VNbWRu₃ (space group P4mm, tetragonal), under biaxial strain of -0.8% in the (001) plane by DFT (r2SCAN) → strain normal to the (001) plane 0.921 %
HfSnPt₂Te₈ (space group C2/m, monoclinic) by r2SCAN+rVV10 → theoretical band gap 0.00 eV
Ba₃RhC₃N₃ (space group P6₃/m, hexagonal), at a pressure of 6 GPa by hybrid DFT (HSE06) → theoretical band gap 1.05 eV
AgCuAl₂S₄ (space group I4̄2m, tetragonal) by PET-MAD-S 1.6 (machine-learned potential) → energy of formation -0.93 eV/atom
Ru2O3 (space group C2/m) by DFT (r2SCAN) → density of states within about 0.2 eV of the Fermi level 0.407 states/eV per atom
NiIrPt₄Al₈ (space group P2/m, monoclinic) by optPBE-vdW → density of states within about 0.4 eV of the Fermi level 0.268 states/eV per atom
Hf₂SnGeO₈ (space group I4̄m2, tetragonal), shear strain of +0.75% between the [110] and [001] directions by DFT (PBEsol) → mean electron mass 0.41 m_e
HfNiGe₂ (space group Pmn2₁, orthorhombic), under biaxial strain of -3% in the (100) plane by PET-OMAD-S (machine-learned potential) → volume 15.1 Å³/atom
SnC₂N₂Se₂ (space group P1̄, triclinic), constrained to the SnC₂N₂S₂ lattice by r2SCAN+rVV10 → theoretical band gap 2.27 eV
AgNCO (space group P2₁/m, monoclinic), at a pressure of 3 GPa by SevenNet-l3i5+D3(BJ) (machine-learned potential) → volume 13.0 Å³/atom; vs observed: AgNCO (P21/m) at ambient pressure: volume = 14.89 Å³/atom (diffraction)
HfTi₅C₄ (space group P3m1, trigonal), at a pressure of 12 GPa by r2SCAN+SOC → volume 11.9 Å³/atom
NbSn₃S₂Se₆ (space group P3m1, trigonal) by SevenNet-0 (machine-learned potential) (remark: doubtful: it includes the strain energy of another functional's geometry) → energy of formation -0.45 eV/atom
NbMo (space group Pm-3m) by PET-OMat-S (machine-learned potential) → bulk modulus 211 GPa
Rb₃TcO₄ (space group I4̄2m, tetragonal), uniaxial strain ∥ [100]: -1% by MACE-MPA-0 (machine-learned potential) → volume 22.2 Å³/atom
Ga4AlN2As3 (space group R3m) by SevenNet-l3i5 (machine-learned potential) → lowest optical phonon at the zone centre (negative if imaginary) 40.43 cm⁻¹
Ti₂ZrC (space group P6₃/mmc, hexagonal) by hybrid DFT (HSE06) (remark: without LO-TO splitting) → top optical phonon 630 cm-1